Calculated properties

When trigonal tellurium (P3121, #152) is calculated with PBE+D3, the lowest zone-center optical phonon frequency (negative if imaginary) is 89.77 cm-1.
When BaGe6N8 (Imm2, #44) is calculated with PET-MAD-S 1.6 (machine-learned potential), the lowest zone-center optical phonon frequency (negative if imaginary) is 68.49 cm-1.
When PdSn (P63/mmc, #194) is calculated with PET-OMAD-S (machine-learned potential), the lowest zone-center optical phonon frequency (negative if imaginary) is 112.5 cm-1.
We ran GGA-PBEsol on CaF2-type nickel disilicide and found that its lowest zone-center optical phonon frequency (negative if imaginary) is 310.7 cm-1.
We ran GGA-PBE on rock-salt lanthanum antimonide (Fm-3m, #225) (under biaxial strain of +1.5% in the (001) plane, other dimensions fixed) and found that its lowest zone-center optical phonon frequency (negative if imaginary) is 104.9 cm-1.
When a two-dimensional crystal of BiCl4K is calculated with GGA-PBEsol, the lowest zone-center optical phonon frequency (negative if imaginary) is 36.45 cm-1.
When dipotassium sodium hexafluoroaluminate (Fm-3m, #225) ((111) in-plane biaxial strain of -1.5%) is calculated with GGA-PBEsol, the lowest zone-center optical phonon frequency (negative if imaginary) is 34.75 cm-1, the mean clamped-ion dielectric constant is 2.036, the direction-averaged n(0) is 1.427 and the optical birefringence (extraordinary minus ordinary) is 0.000. In experiments on unstrained K2NaAlF6 (Fm-3m), the refractive index is 1.376 (at 589 nm).
When Al2NP (P3m1, #156) is calculated with GGA-PBEsol, the lowest zone-center optical phonon frequency (negative if imaginary) is 145.5 cm-1.
We ran SevenNet-l3i5 (machine-learned potential) on ordered Hg0.5Zn0.5Te (P3m1, #156) and found that its lowest zone-center optical phonon frequency (negative if imaginary) is 27.34 cm-1.
When Co5Ir (Amm2, #38) is calculated with SevenNet-l3i5 (machine-learned potential), the lowest zone-center optical phonon frequency (negative if imaginary) is 54.87 cm-1.
When Al2CuNi (P4/mmm, #123) ((001) in-plane biaxial strain of +2.4%) is calculated with GGA-PBEsol, the lowest zone-center optical phonon frequency (negative if imaginary) is 150.1 cm-1.
When tribasic sodium phosphate (I-42m, #121) (lattice parameters set to Na3VO4 values) is calculated with r²SCAN, the lowest zone-center optical phonon frequency (negative if imaginary) is 140.0 cm-1.
We ran DFT-LDA on scandium mononitride (P63mc, #186) (lattice parameters set to InN values) and found that its lowest zone-center optical phonon frequency (negative if imaginary) is 172.2 cm-1.
We ran PBE+D3(BJ) on CuPt-ordered GaP0.5As0.5 (R3m, #160) and found that its lowest zone-center optical phonon frequency (negative if imaginary) is 69.60 cm-1.
We ran GGA-PBEsol on a two-dimensional crystal of ordered Ta0.75Nb0.25S2 (under an in-plane biaxial strain of +1%) and found that its lowest zone-center optical phonon frequency (negative if imaginary) is 89.22 cm-1.
We ran GGA-PBEsol on Cu2GaO4Sc (P-3m1, #164) (at a pressure of 12 GPa) and found that its lowest zone-center optical phonon frequency (negative if imaginary) is 36.16 cm-1, its mean clamped-ion dielectric constant is 6.261 and its direction-averaged n(0) is 2.502.
We ran PET-OMAD-S (machine-learned potential) on Au2MgSe4Sn (C2/m, #12) and found that its lowest zone-center optical phonon frequency (negative if imaginary) is 45.32 cm-1.
When AsB4NSb2 (R3m, #160) is calculated with MACE-MPA-0 (machine-learned potential), the lowest zone-center optical phonon frequency (negative if imaginary) is -336.3 cm-1.
When HfSi5N8 (F-43m) is calculated with GGA-PBEsol, the lowest zone-center optical phonon frequency (negative if imaginary) is 194.8 cm-1, the mean clamped-ion dielectric constant is 6.198, the direction-averaged n(0) is 2.490 and the optical birefringence (extraordinary minus ordinary) is 0.000.
When Al4CoPtRh2 (Cmmm, #65) is calculated with MACE-MPA-0 (machine-learned potential), the lowest zone-center optical phonon frequency (negative if imaginary) is 92.58 cm-1.
We ran DFT-LDA on romarchite (stannous oxide) and found that its lowest zone-center optical phonon frequency (negative if imaginary) is 119.0 cm-1.
We ran MACE-MPA-0 (machine-learned potential) on CdO7Ta2Zn (Imma, #74) and found that its lowest zone-center optical phonon frequency (negative if imaginary) is -105.9 cm-1.
We ran GGA-PBE on ordered InSb0.25As0.75 (P-43m, #215) (remark: doubtful) and found that its lowest zone-center optical phonon frequency (negative if imaginary) is 46.41 cm-1.
When K2NiF4-type barium orthostannate (under biaxial strain of -3.6% in the (001) plane, other dimensions fixed) is calculated with rigid-ion Morse (force field), the lowest zone-center optical phonon frequency (negative if imaginary) is 91.66 cm-1.